First-principles data

At the HSE06 level, Co₂Ir₂Mn₃Pt (space group Fmm2) (remark: not the ground state) shows a magnetic moment of 0.00 Bohr magnetons per atom. At the PBEsol level, CoO₆Sr₂W (space group Fm3̄m) shows a magnetic moment of 0.30 Bohr magnetons per atom. According to r2SCAN, IrNdP (space group I4₁md) has a magnetic moment of 1.04 Bohr magnetons per atom. According to OFR2, CrGaPt₆ (space group P4/mmm) has a magnetic moment of 0.33 Bohr magnetons per atom. At the PBEsol level, ErHO (space group F4̄3m) shows a magnetic moment of 1.00 Bohr magnetons per atom. According to PBEsol, F₆MnZr (space group R3̄) has a magnetic moment of 0.62 Bohr magnetons per atom. According to PBEsol+SOC, NiReSn (space group F4̄3m) (with the lattice vectors of MnNiSn) has a magnetic moment of 0.56 Bohr magnetons per atom. At the HSE06 level, Fe4CoPt3 (space group P4/mmm) (on the lattice of Fe4CoNi3) shows a magnetic moment of 1.92 Bohr magnetons per atom. According to LDA, Br₆GeMn₂ (space group P3̄1m) has a magnetic moment of 1.11 Bohr magnetons per atom. At the PBEsol level, B₂Co₃Sm (space group P6/mmm) (under uniaxial strain of -3.6% in the [0001] direction) (remark: doubtful) shows a magnetic moment of 0.94 Bohr magnetons per atom. Experimentally, unstrained B2Co3Sm (P6/mmm) has a saturation moment per atom of 0.03 μB (powder, 4.2 K, magnetization in fields to 5 T). According to r2SCAN, MnPt₇ (space group I4/mmm) (under uniaxial strain of +0.75% in the [001] direction) has a magnetic moment of 0.00 Bohr magnetons per atom. At the MN12-SX level, FeCl2F6 (space group R-3) shows a magnetic moment of 0.22 Bohr magnetons per atom. According to PBEsol+SOC, Fe₃RhSi₄ (space group R3) has a magnetic moment of 0.17 Bohr magnetons per atom. At the PBEsol level, FeCo4Pt (space group P6/mmm) (+1.5% shear strain between [0001] and [11-20]) shows a magnetic moment of 1.62 Bohr magnetons per atom. At the PBEsol level, In₃Pu (space group Pm3̄m) (remark: not the ground state) shows a magnetic moment of 1.42 Bohr magnetons per atom. At the r2SCAN level, MoSe₆VW (space group P3m1) (with the lattice vectors of NbWMoSe₆) shows a magnetic moment of 0.11 Bohr magnetons per atom. According to mBJ, wolframite-type FeNbO₄ has a magnetic moment of 0.83 Bohr magnetons per atom. At the PBEsol level, Cr₂CuS₄ (space group I4₁/amd) shows a magnetic moment of 0.72 Bohr magnetons per atom. Measurements on Cr2CuS4 (normal spinel, Fd-3m) find a saturation moment per atom of 0.654 μB. At the PBEsol+SOC level, FeLaO₃ (space group R3̄c) (udud magnetic order) shows a magnetic moment of 0.00 Bohr magnetons per atom. In experiments on FeLaO3 (orthorhombic perovskite, Pnma), the saturation moment per atom is 0.0088 μB (single crystal, in a saturating field, weak ferromagnetic moment of canted antiferromagnet, bulk). According to LDA, FeNi5 (space group Pmmm) has a magnetic moment of 0.94 Bohr magnetons per atom. According to PBEsol, IrCo5Ni4 (space group P3m1) has a magnetic moment of 1.10 Bohr magnetons per atom. According to rVV10, MnSe₂Te₄W₂ (space group P3m1) (remark: not the ground state) has a magnetic moment of 0.30 Bohr magnetons per atom. According to LDA, SbTeU (space group I4/mmm) has a magnetic moment of 0.78 Bohr magnetons per atom. Measurements on SbTeU (P4/nmm) find a saturation moment per atom of 0.64 μB (5 K, spontaneous moment from easy-axis magnetisation). According to r2SCAN, CoFe₂Mo (space group P4/mmm) (remark: doubtful) has a magnetic moment of 0.66 Bohr magnetons per atom. According to HSE06, Co₂Sc₃Zn (space group P4/mmm) has a magnetic moment of 0.12 Bohr magnetons per atom. According to PBEsol+SOC, PuSe₂ (space group P4/nmm) (+1.5% (001) biaxial strain) has a magnetic moment of 1.53 Bohr magnetons per atom. According to SCAN+rVV10, Co₂Ni₅Sn (space group I4/mmm) (remark: doubtful: the run may have ended in a false, metastable or unconverged electronic or spin state) has a magnetic moment of 0.77 Bohr magnetons per atom. At the TASK level, Mn3FeB3C (space group Pm) shows a magnetic moment of 1.20 Bohr magnetons per atom. According to HSE06+D3(BJ), VSe2 (space group P63mc) (on the lattice of TaSe2) has a magnetic moment of 0.35 Bohr magnetons per atom. According to r2SCAN, infinite-layer NiO₂Pr has a magnetic moment of 0.74 Bohr magnetons per atom. At the PBEsol level, CrPd₂ (space group P2₁/m) (-1.2% (001) biaxial strain) shows a magnetic moment of 0.00 Bohr magnetons per atom. At the AM05 level, FeGaSi (space group C2/m) shows a magnetic moment of 0.10 Bohr magnetons per atom.